DFT results

| formula | space group | case | experiment | method | result |
|---|---|---|---|---|---|
| HfSiC2 | Cm | scandium-on-hafnium substitution (ScHf) (site 4 of 5), x_Sc = 10% | - | DFT (PBE) | lattice constant a 27.28 Å; lattice constant b 3.337 Å; lattice constant c 5.838 Å; mean distance from the doped site to its 4 nearest neighbours 2.157 Å; change in volume per atom -0.195 % |
| thortveitite-type In2Si2O7 | - | - | a = 6.626, b = 8.604, c = 4.707 Å (single crystal, 300 K, single-crystal X-ray diffraction, on the paper's own axes) | DFT (PBE) | lattice constant a 6.712 Å; lattice constant b 8.729 Å; lattice constant c 4.759 Å |